First-principles data

## Li3As in Pm-3n
MACE-MPA-0 (machine-learned potential) results
cell volume per atom: 14.7 Å3/atom
experiment: Li3As (P63/mmc): volume 16.27 Å³/atom (diffraction)

## TiNb3Ru in R3m
rev-vdW-DF2 results
cell volume per atom: 16.7 Å3/atom

## SrCu4P2 in R-3m
r²SCAN+SOC results
cell volume per atom: 15.6 Å3/atom

## SrPd2In in P63/mmc, -1% uniaxial strain parallel to [11-20]
PET-OMat-S (machine-learned potential) results
cell volume per atom: 24.1 Å3/atom

## BaSr2ZnSi2O8 in P-3m1
DFT (PBEsol) results
cell volume per atom: 13.0 Å3/atom

## YRu in Pm-3m
PET-OMAD-S (machine-learned potential) results
cell volume per atom: 18.9 Å3/atom

## MgHg3SeTe3 in Cm
DFT (PBEsol) results
cell volume per atom: 32.7 Å3/atom

## CuAu-ordered CuInS2 in P-4m2
DFT (PBEsol) results
cell volume per atom: 20.8 Å3/atom
experiment: CuInS2 (I-42d): volume 21.22 Å³/atom (diffraction)